{"formula": "amorphous In-Ga-Zn-O (In:Ga:Zn = 2:1:1)", "case": "O atom (bonded to 1 In and 2 Ga; 1.68 Å from the defect) at an O vacancy holding two H (charge +2; as one H on metal and a hydroxyl; the missing O was bonded to 1 In, 1 Ga and 2 Zn; nearest metals In at 1.8 Å, Zn at 2.0 Å, Zn at 2.2 Å, Ga at 2.4 Å and Zn at 3.6 Å)", "xc": "DFT (r2SCAN)", "remark": "not checked against measurements; a learned potential made the glass; without the cell's charged background, about 0.2 eV higher per unit of positive charge; with the core hole its sign may differ", "O 1s binding energy shift in the initial-state approximation, relative to the O mean in the pristine film [eV]": -0.03, "O 1s binding energy shift without final-state effects, relative to the same atom in the absence of the defect [eV]": 0.42}
{"formula": "amorphous In-Ga-Zn-O (In:Ga:Zn = 3:1:2)", "case": "O atom (bonded to 2 In and 2 Zn at 1.95 to 2.17 Å), undefected host, quenched structure no. 7", "xc": "DFT (r2SCAN)", "remark": "such values missed their lab check; a learned potential made the glass", "¹⁷O quadrupole coupling constant (C_Q) [MHz]": 1.54, "EFG tensor asymmetry": 0.26}
{"formula": "TiN", "sg": "#225", "case": "free-standing [110] nanowire (d = 1.21 nm), 36 atoms/cell, cell formula Ti18N18, 300 K, I ∥ wire axis", "xc": "RPBE on rescaled r2SCAN geometries", "remark": "not checked against measurements; very sensitive to the Fermi level", "ballistic electrical conductance for a chemical potential shift of -0.2 eV [G₀]": 4.67, "ballistic electrical conductance for a chemical potential shift of -0.1 eV [G₀]": 3.86, "ballistic electrical conductance for a chemical potential shift of +0.1 eV [G₀]": 5.06, "ballistic electrical conductance for a chemical potential shift of +0.2 eV [G₀]": 6.30}
{"formula": "Hf2Si", "sg": "I4/mcm", "case": "Si on Hf's site", "xc": "DFT (r2SCAN)", "defect relaxation volume (192-site supercell) [Å³]": -5.1, "distance from the point-defect atom to the closest silicon atom [angstrom]": 2.61, "Si defect-atom offset from the site center, Δr [angstrom]": 0.44}
{"formula": "a shorted capacitor of polar (Pca21) Hf0.5Zr0.5O2 (001) between TaN(001) electrodes", "case": "8 cation planes thick, ordered alloy, rock-salt TaN strained to fit the film, abrupt single-domain model, polarization counted from cubic fluorite, at the interface that the polarization points away from", "xc": "r2SCAN+rVV10", "remark": "not checked against measurements; the electrode is strained by up to 6.9%; the film reconstructed here", "N_contacts/A for O(film)–Ta(electrode) [per nm²]": 9.5, "d_min(O_film–Ta_electrode) [angstrom]": 2.02, "average O(film)–Ta(electrode) contact distance [angstrom]": 2.06, "N_contacts/A for Hf(film)–N(electrode) [per nm²]": 3.8, "d_min(Hf_film–N_electrode) [angstrom]": 2.18, "average Hf(film)–N(electrode) contact distance [angstrom]": 2.53}
{"formula": "fluorite-type CoSi2", "xc": "rev-vdW-DF2", "volume per atom [Å³/atom]": 13, "experimental value": "volume 12.87 Å³/atom (diffraction)"}
{"formula": "amorphous In-Ga-Zn-O (In:Ga:Zn = 3:1:1)", "case": "O atom (bonded to 2 In, 1 Ga and 1 Zn at 1.91 to 2.32 Å), undefected host, quenched structure no. 1", "xc": "LAK on r2SCAN geometries", "remark": "such values missed their lab check; a learned potential made the glass", "¹⁷O quadrupole coupling constant (C_Q) [MHz]": 2.53}
{"formula": "alpha-quartz SiO2", "sg": "#154", "case": "phosphorus–nitrogen complex (P_Si–N_O), charge 0, atom: P with 1 N at 1.52 Å and 3 O at 1.57 to 1.58 Å, part of the defect", "xc": "r2SCAN ΔSCF", "remark": "such values missed their lab check, which had only other elements", "P 2p BE shift referenced to the phosphorus-on-silicon defect with charge +1 [eV]": -2.72, "initial-state component of the P 2p XPS chemical shift, referenced to phosphorus substituting for silicon in the +1 charge state [eV]": -2.49, "final-state screening term in ΔE_B(P 2p) relative to P_Si(q = +1) [eV]": -0.23}
{"formula": "an O vacancy with added N near the interface of amorphous Al2O3 on amorphous InGaZnO4", "case": "1.2 Å into the amorphous Al2O3 from interface 1", "xc": "hybrid DFT (HSE06)", "remark": "one site in one model; a metastable level; includes a wider rearrangement of the stack; this method missed its lab check", "thermodynamic charge-state transition energy (+3/+2) measured from the valence band top of amorphous InGaZnO4 [eV]": 1.06}
{"formula": "dissociation of gas-phase SbI2⁺ into SbI⁺ and I", "xc": "ωB97M-V//ωB97X-D3(BJ)", "remark": "not checked against measurements", "dissociation energy at 0 K [eV]": 2.07}
{"formula": "gaseous SnHBr⁺", "case": "doublet, cation of: bromohydridotin", "xc": "ωB97X-D3(BJ)", "harmonic frequency ω_1 (of 3 modes, lowest first) [cm^-1]": 309, "harmonic frequency ω_2 (of 3 modes, lowest first) [cm^-1]": 451, "harmonic frequency ω_3 (of 3 modes, lowest first) [cm^-1]": 1695}
{"formula": "clean ruthenium (0001) surface", "case": "reaction RuO4 → RuO4* (between the inhibitors) at a full inhibitor layer of butylphosphonic acid (bound by BuPO3H2 → PC4H10O3* + ½ H2; 5.7 per nm²), less one molecule per cell,, 1.57 nm² periodic slab model", "xc": "r2SCAN+rVV10", "remark": "not checked against measurements; other bonds change too; the reference layer relaxed to a lower form; the top may be a constrained point on the way into the layer", "ΔE_TS (vs. separated reactants) [eV]": -1.41}